[r2SCAN+U+rVV10] MnVBr6 (R-3): density = 4.69 g/cm³, energy above competing phases = 103 meV/atom, states at Fermi level = 0.04 per eV per atom
[DFT (PBE)] IrCuB (Fddd): bulk modulus = 193 GPa
[r2SCAN meta-GGA] La5HgN2 (Cmmm): net magnetic moment = 0.0 μB per atom
[r2SCAN+rVV10] rhombohedral lanthanum gallium oxide: volume = 12 Å³ per atom [observed: volume = 11.91 Å³/atom (diffraction)]
[r2SCAN meta-GGA] SrCoIO6 (P312): formation energy = -1.4 eV per atom
[r2SCAN meta-GGA] alpha-lanthanum carbide: formation energy = -0.3 eV per atom [observed: formation enthalpy = -17 kcal/mol (298 K)]
[r2SCAN meta-GGA] AgAuBr2 (C2/m): density = 6.87 g/cm³, energy above competing phases = 59 meV/atom, cohesive energy = 2.49 eV/atom
[HSE06 hybrid DFT] PdCl2 (palladium dichloride) (C2/m): calculated least direct gap = 2.75 eV
[LAK] NaBaP (P-62m): volume = 29 Å³ per atom [observed: volume = 28.37 Å³/atom (diffraction)]
[r2SCAN+rVV10] Gd2C (R-3m): density = 7.82 g/cm³, energy above competing phases = -106 meV/atom, cohesive energy = 5.78 eV/atom, states at Fermi level = 0.37 per eV per atom
[DFT (PBE)] Heusler compound Ru2CrSi: calculated least direct gap = 0.60 eV
[r2SCAN meta-GGA] TiPN3 (C2/c): density = 4.08 g/cm³, cohesive energy = 5.51 eV/atom
[PBEsol+U+V (U and V by linear response)] BaCoF4 (I-42m): largest moment of an atom by PBEsol+U+V = 2.47 μB
[DD-RSH-CAM] monazite-type anhydrous calcium sulfate: calculated band gap = 10.7 eV
[HSE06+D3] NbReO4Cl4 (Cm): formation energy = -1.5 eV per atom
[r2SCAN+rVV10] YCrBr (P-3m1): density = 4.66 g/cm³, energy above competing phases = 119 meV/atom, cohesive energy = 4.05 eV/atom, states at Fermi level = 0.29 per eV per atom
[constrained RPA (on r2SCAN's bands without spin)] Na2V4O9 (P4/n), bands: r2scan: repulsion U in the frontier d bands by constrained RPA = 3.3 eV, ratio U/W of the frontier d bands by constrained RPA = 2.91, ratio of the cost of moving an electron between two ions to its orbitals' spread by hopping = 2.87
[r2SCAN+rVV10] BeSO4·4H2O (I-4c2): volume = 9 Å³ per atom [observed: volume = 9.55 Å³/atom (diffraction)]
[PBEsol, quasi-harmonic to first order] zircon-type scandium(III) phosphate (I41/amd): mean linear thermal expansion at 300 K by PBEsol = 5.4 10⁻⁶/K, mean linear thermal expansion from 300 to 1000 K by PBEsol = 6.8 10⁻⁶/K, mean Grüneisen parameter at 300 K by PBEsol = 0.96 [observed: linear thermal expansion coefficient = 5.5 10⁻⁶/K (zircon, 293 to 1473 K, average over axes, high-temperature XRD)]
[DFT (PBE)] Ca3Ga2N4 (C2/c): density = 4.16 g/cm³, energy above competing phases = -18 meV/atom, cohesive energy = 4.28 eV/atom [observed: density = 4.211 g/cm³ (α, monoclinic, X-ray density)]
[the RPA on formation and cohesion (on PBEsol's orbitals)] Sc5Si3 (P63/mcm): formation energy by the RPA = -0.79 eV per atom, cohesive energy by the RPA = 4.68 eV per atom [observed: formation enthalpy = -719.1 kJ/mol (solute-solvent drop calorimetry at 1473 K)]
[r2SCAN meta-GGA] LaGa2H (P3m1): formation energy = -0.7 eV per atom
[r2SCAN meta-GGA] Ti2CoCu3In2 (Pn-3m): net magnetic moment = 0.0 μB per atom
[an independent-particle absorption spectrum (r2SCAN+rVV10, shifted to G0W0's gap)] Rb2TeSe4 (C2/m), gap: G0W0, wavelength: 589, thickness: 500: calculated height of the onset of absorption above the band gap = 0.12 eV, refractive index at 589 nm = 3.35, birefringence at 589 nm = 0.375
[HSE06 hybrid DFT] Be2(PO4)F (P21): calculated band gap = 8.4 eV
[HSE06 hybrid DFT] KH2AsO4 (monopotassium arsenate) (Fdd2): calculated band gap = 6.1 eV
[r2SCAN meta-GGA] BaEuSn2O6 (Cmmm) (remark: the magnetic order is undecided): largest atomic moment = 6.73 μB, magnetisation = 0.58 T, size of the spin polarisation at Fermi level = 93 %, lead of parallel spins over the best other order = 1 meV per magnetic atom
[r2SCAN+rVV10] Cs2AgCrI6 (P-3m1): density = 5.07 g/cm³, energy above competing phases = 13 meV/atom, cohesive energy = 2.76 eV/atom
[QSGW] LiAlO2 (P63mc): least direct gap by QSGW = 11.53 eV
[r2SCAN+rVV10] CuFeSe2 (copper iron diselenide) (R3m): density = 5.59 g/cm³, cohesive energy = 3.92 eV/atom, states at Fermi level = 0.135 per eV per atom [observed: CuFeSe2 (eskebornite, Pm-3m): density = 5.35 g/cm³ (directly measured)]
[HSEsol] lautite (CuAsS): volume = 19 Å³ per atom [observed: volume = 19.35 Å³/atom (298 K, diffraction)]
[r2SCAN meta-GGA] LiCaIr (P63/mmc): density = 7.11 g/cm³, cohesive energy = 3.61 eV/atom, states at Fermi level = 0.09 per eV per atom